DFT results

When Zr5CuPb3 in P63/mcm (at 0.5 GPa) is calculated with GGA-PBE, the lattice parameter along the a axis is 8.771 angstrom, the c is 5.945 angstrom, the density is 9.570 g/cm3, the mean nearest-neighbour distance is 2.862 angstrom, the shortest center-to-vertex distance in the Cu coordination polyhedron is 2.710 angstrom and the maximum first-shell Cu–neighbour separation r_max is 2.972 angstrom.
When Nb2O3Se in P3m1 ((0001) plane strained biaxially by +3%) is calculated with PBE+D3(BJ), the computed Eg is 0.00 eV.
When Ti3Ru2Al3 intermetallic in Pmm2 is calculated with r²SCAN (remark: doubtful: it includes the strain energy of another functional's geometry), the E_form is -0.54 eV/atom.
When KMgAs (potassium magnesium arsenide) in P4/nmm is calculated with GW (G0W0 from LDA), the computed Eg is 1.67 eV.
We ran GGA-PBEsol on cuprite-type silver oxide ((110) plane strained biaxially by +0.8%) and found that its density is 7.403 g/cm3, its mean nearest-neighbour distance is 2.036 angstrom, its shortest center-to-vertex distance in the Ag coordination polyhedron is 2.036 angstrom, its maximum first-shell Ag–neighbour separation r_max is 2.037 angstrom and its (110) out-of-plane strain is -1.667 %. Experiment gives unstrained Ag2O (cubic, Pn-3m) a density of 7.22 g/cm³ (298 K).
We ran GGA-PBEsol on TiTaAl2 intermetallic in Pmmm and found that its average volume per atom is 16.0 Å³ per atom.
When HfZr2SiO8 in I-4 (under +4.5% shear between [001] and [100]) is calculated with GGA-PBE (remark: doubtful), the CBM effective mass is 2.85 m_0.
When ScRh6C2S2 in Pm is calculated with BLYP, the average volume per atom is 14.9 Å³ per atom.
When technetium mononitride in Fm-3m is calculated with vdW-DF2, the E_form is 0.32 eV/atom.
We ran r²SCAN on InCrO3 (indium chromium oxide) in R3c and found that its largest single-site spin moment (m_max) is 2.891 Bohr magnetons. Experimentally, InCrO3 (Pnma) has an ordered moment of 2.5 μB (for Cr, 1.5 K, neutron powder diffraction).
We ran PBE+D3(BJ) on SbAsP2 in P1 (under +2.25% shear between [010] and [100]) and found that its softest optical mode frequency at q = 0 (negative if unstable) is 87.91 cm⁻¹.
When selenium in P3121 is calculated with PBEsol+D3, the computed smallest direct gap is 0.437 eV. In experiments on it, the smallest direct gap is 1.95 eV (at an unstated temperature).
When In3As2Sb in P3m1 is calculated with r²SCAN, the bulk modulus K is 51 GPa.
We ran DFT-LDA on Fe3Rh4In intermetallic in Pmmm and found that its Fermi-level density of states is 1.090 states/eV per atom, its near-EF spin polarization is -77.51 % and its largest single-site spin moment (m_max) is 3.046 Bohr magnetons.
We ran PET-MAD-S 1.6 (machine-learned potential) on platinum digermanide in Pnnm and found that its E_form is -0.33 eV/atom.
We ran r2SCAN+D3(BJ) on lanthanum ditelluride in P4/nmm and found that its density of states N(E) averaged over approximately EF ± 0.4 eV is 0.183 states/eV per atom.
We ran HSE06@PBE on ordered GaAs0.75P0.25 in Cm ((001) plane strained biaxially by -3%) and found that its computed smallest direct gap is 1.443 eV. Experiment gives GaAs0.75P0.25 (alloy, F-43m) a band gap of 1.72 eV (film, photoluminescence).
We ran GGA-PBEsol on YMnCo intermetallic in Imma ((001) plane strained biaxially by -1%) and found that its maximum first-shell Co–neighbour separation r_max is 2.956 angstrom and its (001) out-of-plane strain is 1.150 %.
When ordered BaHg0.5Zn0.5O2 in P2 ((100) plane strained biaxially by +4.5%) is calculated with GGA-PBE, the lattice parameter along the a axis is 6.931 angstrom, the lattice constant b is 6.309 angstrom, the c is 10.95 angstrom, the density is 6.293 g/cm3, the mean nearest-neighbour distance is 2.184 angstrom and the shortest center-to-vertex distance in the Ba coordination polyhedron is 2.626 angstrom.
We ran HSE on ordered AlP0.25As0.375Sb0.375 in P3m1 and found that its computed smallest direct gap is 0.887 eV.
We ran revPBE+D3(BJ) on an ultrathin sheet of SbInSe2Te (strained +0.5% along both in-plane axes) and found that its energy relative to the unstrained structure is 0.342 meV/atom and its mean normal membrane stress (tension positive) is 0.430 N/m.
We ran MACE-MPA-0+D3(BJ) (machine-learned potential) on ordered Sn0.5Si0.25Ge0.25O2 in I-4 and found that its average volume per atom is 10.2 Å³ per atom.
We ran PET-OMat-S (machine-learned potential) on murashkoite (iron monophosphide) ((001) plane strained biaxially by +2%) (remark: not the ground state) and found that its average volume per atom is 11.6 Å³ per atom. Experimentally, unstrained FeP (Pnma) has a volume of 11.80 Å³/atom (diffraction).
We ran GGA-PBE on hexagonal close-packed niobium and found that its average volume per atom is 18.7 Å³ per atom. Experimentally, Nb (Im-3m) has a volume of 18.56 Å³/atom (diffraction).
We ran GGA-PBEsol on ordered PtNiGe0.5Si1.5 in Pm ((001) plane strained biaxially by +0.8%) and found that its maximum first-shell Ge–neighbour separation r_max is 2.838 angstrom and its (001) out-of-plane strain is -0.815 %.
We ran GGA-PBE on ordered Ta0.75Nb0.25C in Pm-3m and found that its average volume per atom is 11.2 Å³ per atom.
When iridium diphosphide in P21/c is calculated with HSE06@PBE, the computed smallest direct gap is 2.200 eV.
We ran WC on LiZnB2 (lithium zinc boride) in P-6m2 and found that its density of states N(E) averaged over approximately EF ± 0.2 eV is 0.158 states/eV per atom and its average electron speed at the Fermi level is 10.27 10⁵ m/s.
When Cs4TiGeCl12 in R-3m is calculated with GGA-PBE (remark: doubtful), the CBM effective mass is 3.34 m_0.
We ran GW (G0W0 from PBEsol) on In2GaN3 (indium gallium nitride) in P-3m1 ((10-10) plane strained biaxially by +2.25%) and found that its computed smallest direct gap is 1.111 eV.
We ran MACE-MPA-0 (machine-learned potential) on ordered Hf0.2Zr0.8O2 in R-3m (external pressure of 5 GPa) and found that its average volume per atom is 11.1 Å³ per atom.
When an ultrathin sheet of TiSn2S3Se3 (uniaxial strain of +1% parallel to the shortest primitive vector) is calculated with SCAN (remark: doubtful), the EA is 6.07 eV.